DFT results

GGA-PBEsol run on HgCdSTe [P4/mmm] (remark: without LO-TO splitting) finished: maximum zone-center phonon frequency (no LO-TO splitting) = 166 cm^-1
GGA-PBEsol run on NaYF4 (sodium yttrium tetrafluoride) [R-3m] (remark: without LO-TO splitting) finished: maximum zone-center phonon frequency (no LO-TO splitting) = 451 cm^-1
DFT-LDA run on ThNi2 [P6/mmm], on the lattice of ThCu2 (remark: without LO-TO splitting) finished: maximum zone-center phonon frequency (no LO-TO splitting) = 152 cm^-1
r2SCAN+SOC run on ZrTa [Cmmm] (remark: without LO-TO splitting) finished: maximum zone-center phonon frequency (no LO-TO splitting) = 126 cm^-1
GGA-PBE run on NiFe [Pm-3m] (remark: without LO-TO splitting) finished: maximum zone-center phonon frequency (no LO-TO splitting) = 203 cm^-1
non-SCC DFTB+LJ (tight binding) run on MoS2 (moly disulfide), freestanding sheet (remark: without LO-TO splitting) finished: maximum zone-center phonon frequency (no LO-TO splitting) = 727 cm^-1
PET-OMat-S (machine-learned potential) run on 2H-carborundum [P6_3mc] (remark: without LO-TO splitting) finished: maximum zone-center phonon frequency (no LO-TO splitting) = 810 cm^-1; vs experimental value: SiC (3-layer polytype, F-43m): highest zone-centre phonon 795 cm⁻¹ (Raman)
SCC-DFTB (tight binding) run on R8 elemental silicon, +1% uniaxial deformation along [0001], cell otherwise fixed (remark: without LO-TO splitting) finished: maximum zone-center phonon frequency (no LO-TO splitting) = 481 cm^-1; vs experimental value: unstrained Si (diamond, Fd-3m): highest zone-centre phonon 520.2 cm⁻¹ (single crystal, 298 K, Raman scattering)